Within r2SCAN meta-GGA, zinc carbodiimide (ZnCN2) (I-42d) (-1.5% uniaxial strain along [110]) is found to have a volume per atom of 12.9 Å3/atom. Experimentally, unstrained ZnCN2 (I-42d) has a volume of 13.16 Å³/atom (293 K, diffraction). AuPSe2 (Pm) was studied in r²SCAN+D3(BJ), where its cell parameter a equals 5.437 Å, its cell length b equals 3.431 Å, its cell length c equals 5.684 Å, its D_calc equals 6.517 g/cc, its mean nearest-neighbour distance equals 2.228 Å and its ⟨dNN⟩ for Se equals 2.242 Å. InHOSe (P21/m) was studied in MACE-MPA-0+D3(BJ) (machine-learned potential), where its volume per atom equals 17.1 Å3/atom. Within HSE03, KHSe (R3m) is found to have a calculated minimum direct band gap of 3.466 eV, a harmonic mean of the directional hole effective masses of 0.934 m₀, a polycrystalline shear modulus in the Voigt-Reuss-Hill approximation of 4.91 GPa, a Young's modulus (Voigt–Reuss–Hill average) of 13.07 GPa, a single-crystal elastic constant C11 of 22.16 GPa and a single-crystal elastic constant C12 of 13.29 GPa. alpha-ZnP2 (P43212) was studied in DD-r²SCANH, where its calculated energy gap equals 2.24 eV. Experiment gives it a band gap of 2.22 eV (roughly, an indirect gap, at 4.2 K, by optical absorption, on a single crystal). PtGe2 (Fm-3m) was studied in MACE-MPA-0 (machine-learned potential), where its B0 equals 119 GPa. Within HSE06+D3(BJ), ordered Zr0.5Ti0.5Se2 (P2/m) (+1.5% biaxial strain in the (100) plane) (remark: without LO-TO splitting) is found to have a highest phonon wavenumber at q = 0 (without LO–TO splitting) of 299 1/cm. Cd3MgS3Se (P3m1) (+1.2% biaxial strain in the (0001) plane) was studied in DFT (PBEsol) (remark: without LO-TO splitting), where its highest phonon wavenumber at q = 0 (without LO–TO splitting) equals 308 1/cm.